Calculated properties

Task: estimate the HSE12 result for Zr2Ta3Ge4 (P21/c).
Answer: theoretical bandgap energy 0.00 eV

Task: estimate the HISS result for the (100) surface of Ti4Fe (I4/m) (14.1 Å film).
Answer: theoretical bandgap energy 0.00 eV

Task: estimate the vdW-DF-cx result for Sr₄TaSbN₂O₆ (Amm2).
Answer: theoretical bandgap energy 2.74 eV

Task: estimate the HSE06 result for MgIrP(100) (Pnma) (9.5 Å film).
Answer: theoretical bandgap energy 0.00 eV

Task: estimate the LDA result for AgInTe₂(010) (Pna2₁) (13.6 Å film).
Answer: theoretical bandgap energy 0.73 eV
Measurements on bulk AgInTe2 (I-42d) find a band gap of 1.0 eV.

Task: estimate the HSE06 result for a slab model of the (100) surface of CaMn₂NP (about 7 Å thick (on the ordered crystal's own axes), with Zn for the outermost Mn).
Answer: theoretical bandgap energy 0.00 eV

Q: What does TASK give for Sc₂FeIn (P4/mmm)?
A: The theoretical bandgap energy is 0.00 eV.

Task: estimate the MS0 result for NbW₃Mo₂(110) (Imma) (8.1 Å film).
Answer: theoretical bandgap energy 0.00 eV

Task: estimate the r²SCAN+rVV10 result for a freestanding sheet of HfTiS₄ (C2/m) (2 layers).
Answer: theoretical bandgap energy 0.66 eV

Q: What does HSE06 give for a slab model of the (100) surface of CaCo₄As₂ (about 14 Å thick (on the ordered crystal's own axes))?
A: The theoretical bandgap energy is 0.00 eV.

Q: What does PBEsol give for BaMgAsF (P4/nmm)?
A: The theoretical bandgap energy is 1.49 eV.

Q: What does WC give for Cd₂ZnSe₃(101̄0) (P31m) (18.8 Å film)?
A: The theoretical bandgap energy is 1.25 eV.
In the lab, bulk Cd2ZnSe3 (alloy, P63mc) shows a band gap of 1.99 eV (295 K, photoluminescence).